[DFT (LDA)] SiC [P63/mmc], +2% uniaxial strain along [11-20] (remark: without LO-TO splitting): highest phonon wavenumber at q = 0 (without LO–TO splitting) = 770 cm^-1 [expt.: unstrained SiC (3C (zinc blende), F-43m): highest zone-centre phonon = 797.5 cm⁻¹ (292 K, FTIR reflectance)]
[SevenNet-0 (machine-learned potential)] cadmium manganese sulfide CdMnS2 [P3m1, No. 156] (remark: not the ground state): average volume per atom = 24.1 Å³/atom
[DFT (r2SCAN)] indium gallium aluminum selenide InGaAl2Se6 [Cm, No. 8], +1.2% biaxial strain in the (001) plane: electron effective mass = 0.27 m_e
[DFT-PBE] scandium indium aluminum nitride Sc2InAlN4 [C2/m, No. 12], +2.25% shear strain between [010] and [100]: E_strain = 1.405 meV/atom, shearing stress = 1.798 GPa
[revPBE+D3(BJ)] Bi3InS3Se3 [R3m, No. 160], +2% biaxial strain in the (001) plane: computed E_g = 0.37 eV
[hybrid DFT (HSE06)] InSe, sheet, +4% uniaxial strain along a shortest lattice vector: computed E_g = 2.14 eV
[DFT-PBE] Ni-Au-Cd compound Ni3Au2Cd3 [Pmmm, No. 47]: Hill-averaged shear modulus G_H = 41.40 GPa, E_Hill = 111.2 GPa
[DFT-PBEsol] hafnia [Pca21, No. 29], -0.8% uniaxial strain along [010]: static relative permittivity = 21.2 [expt.: HfO2 (orthorhombic ferroelectric, Pca21): static permittivity = 30 (approximate value, polycrystalline film)]